Computed values

MACE-MPA-0 (machine-learned potential) gives AlCaSr$_{2}$ (space group P4/mmm) a formation energy per atom of 0.0 eV/atom.
PET-OMAD-S (machine-learned potential) predicts that CaMg$_{2}$Te$_{3}$ (space group Immm) has a lowest zone-center optical phonon frequency (negative if imaginary) of 64.57 1/cm.
hybrid DFT (HSE06) gives GaO$_{12}$Sc$_{6}$Y (space group R$\bar{3}$) (remark: doubtful: it includes the strain energy of another functional's geometry) an energy relative to the composition-weighted average of Sc$_{3}$YO$_{6}$ and Sc$_{3}$GaO$_{6}$ in their R$\bar{3}$ forms of -18.99 meV atom⁻¹.
hybrid DFT (HSE06) gives Al$_{2}$Cu$_{4}$ScZn (space group P4/mmm) (in the TiCu$_{4}$ZnAl$_{2}$ lattice) an electronic density of states near the Fermi level (within about 0.2 eV) of 0.288 states/eV per atom.
GLLB-SC predicts that BeCdSeTe (space group Pmm2) (+0.5% strain applied along the [001] axis) has a calculated electronic band gap of 1.8 eV.
DFT (LDA) gives Al$_{2}$Pd$_{2}$TaV (space group P$\bar{4}$m2) an elastic tensor component C$_{44}$ of 72.58 GPa, a ν$_{H}$ of 0.332, an isotropic aggregate V$_{P}$ of 5.477 km s⁻¹, a v$_{t}$ (polycrystal) of 2.749 km s⁻¹ and a Debye characteristic temperature from elastic data of 358.9 K.
PET-OMAD-S (machine-learned potential) gives CaIn$_{2}$O$_{4}$ (space group Cmcm) a volume per atom of 13 Å³/atom.
WC predicts that SbTaO4 (space group I41/a) has a calculated smallest valence-to-conduction band gap at the same k-point of 2.628 eV. As measured, SbTaO4 (Pna21) has a band gap of 3.7 eV (powder, diffuse reflectance).
DFT (r2SCAN) gives Cs$_{2}$F$_{6}$Pb (space group P$\bar{3}$m1) (P = 1.5 GPa) a ΔV/V of -5.149 %.
r2SCANh predicts that Ag$_{2}$CdSSnTe$_{3}$ (space group Cm) (-3% uniaxial deformation along [010], cell otherwise fixed) has a calculated electronic band gap of 0.8 eV.
MACE-MPA-0 (machine-learned potential) gives MgHgO2 (space group R-3m) a shear modulus (VRH average) of 29.75 GPa, a VRH-averaged elastic modulus E of 80.15 GPa, an elastic tensor component C$_{11}$ of 127.8 GPa, an elastic tensor component C$_{12}$ of 39.74 GPa, an elastic tensor component C$_{13}$ of 45.19 GPa and an elastic tensor component C$_{33}$ of 341.6 GPa.
optPBE-vdW gives HfPd3 (space group Pm-3m) (remark: without LO-TO splitting) an ω$_{max}$(Γ) of 194 1/cm.
DFT (r2SCAN) gives TaNiCo4 (space group F-43m) (remark: doubtful) a shear modulus (VRH average) of 80.82 GPa, a VRH-averaged elastic modulus E of 215.3 GPa, an elastic tensor component C$_{11}$ of 308.6 GPa, an elastic tensor component C$_{12}$ of 165.8 GPa, an elastic tensor component C$_{44}$ of 87.78 GPa and a ν$_{H}$ of 0.332.
DFT (r2SCAN) predicts that GaLa$_{2}$Y (space group P4/mmm) has an average electron speed at the Fermi level of 3.217 10⁵ m/s, an orientationally averaged unscreened plasma frequency of 3.511 eV, a Drude plasma frequency for light polarized in the basal plane of 3.586 eV, an ω$_{p}$ ∥ c of 3.356 eV, a ⟨ρλ⟩ (orientational average) of 15.81 10⁻¹⁶ Ω m² and a bulk resistivity × MFP, basal plane of 15.70 10⁻¹⁶ Ω m².
DFT (r2SCAN) gives PdNi2Al (space group P4/mmm) (at 2.5 GPa) an electronic density of states near the Fermi level (within about 0.2 eV) of 0.600 states/eV per atom, an average electron speed at the Fermi level of 3.276 10⁵ m/s, a degree of spin polarisation around E$_{F}$ of -64.99 % and a maximum site-projected spin moment of 0.442 Bohr magnetons.
SevenNet-l3i5 (machine-learned potential) predicts that FeNb$_{2}$V$_{3}$ (space group R$\bar{3}$m) (biaxial ε$_{∥}$ = -3%, (0001) plane) has a strain energy per atom of 18.03 meV atom⁻¹ and an average in-plane normal stress (+ tensile, − compressive) of -6.642 GPa.
DD-RSH-CAM predicts that Bi$_{2}$O$_{5}$Ti (space group Cmc2$_{1}$) has a calculated electronic band gap of 4.6 eV.
DFT (PBEsol) predicts that Sr2Pd3 (space group Immm) has a lowest zone-center optical phonon frequency (negative if imaginary) of 77.26 1/cm, an EPC constant λ of 0.120 and an electronic MFP λ$_{e}$ (T = 300 K) of 21.68 nm.
SCAN0 predicts that ordered AlP$_{0.25}$As$_{0.75}$ (space group Amm2) (P = 4 GPa) has a calculated electronic band gap of 2.8 eV.
r2SCAN+D3(BJ)-ATM predicts that AlO$_{4}$V (space group P2/c) (remark: doubtful) has a m$_{h}$* (harmonic average over directions) of 1.044 m0.
r2SCAN-L predicts that hexagonal Mn3Ge (space group P63/mmc) has a calculated electronic band gap of 0.0 eV. When Mn3Ge (phase not stated) is measured, the band gap is 0 eV (a metal, no gap).
HISS gives C$_{4}$O$_{6}$ (space group P2$_{1}$/c) (P = 2 GPa) a calculated electronic band gap of 6.0 eV.
rev-vdW-DF2 gives ordered HfGeSe$_{0.5}$S$_{0.5}$ (space group P4mm) a volume per atom of 18 Å³/atom.
DFT (PBEsol) gives MgCd2Zn3O6 (space group P3m1) (remark: without LO-TO splitting) an ω$_{max}$(Γ) of 582 1/cm.
r2SCAN+D3(BJ) gives CdI2-type SiS2 (space group P-3m1) (+1% uniaxial strain along [11-20]) a calculated electronic band gap of 1.6 eV.
DFT (r2SCAN) gives GeTe$_{2}$ (space group Fdd2) a lowest zone-center optical phonon frequency (negative if imaginary) of 14.54 1/cm.
r2SCAN0 gives LiO (space group P$\bar{6}$m2) (+4.5% [0001]/[11$\bar{2}$0] shear strain) a calculated smallest valence-to-conduction band gap at the same k-point of 5.840 eV. Experiment gives unstrained LiO (P63/mmc) an optical gap of 3.0 eV (powder, 295 K, UV/Vis diffuse reflectance).
PET-OMAD-S (machine-learned potential) predicts that SrZrO2S (space group P4mm) (remark: without LO-TO splitting) has an ω$_{max}$(Γ) of 494 1/cm.
DFT (PBEsol) predicts that K$_{2}$Se$_{4}$TlV (space group I$\bar{4}$2m) (P = 1.5 GPa) (remark: doubtful) has a mean high-frequency relative permittivity of 7.522 and an isotropically averaged refractive index n(λ → ∞) of 2.743.
PBEsol+D3 predicts that BaIS (space group C2/m) has a volume per atom of 34 Å³/atom.
BEEF-vdW predicts that InAg2Bi (space group Pmmn) (remark: doubtful: it relaxed to a cell whose proportions differ from the given one's by over 8%) has a calculated electronic band gap of 0.0 eV.
DFT (PBEsol) gives S$_{2}$Sc$_{2}$Te (space group Immm) (+4.5% (100) biaxial strain, out-of-plane dimension fixed) a calculated smallest valence-to-conduction band gap at the same k-point of 1.123 eV.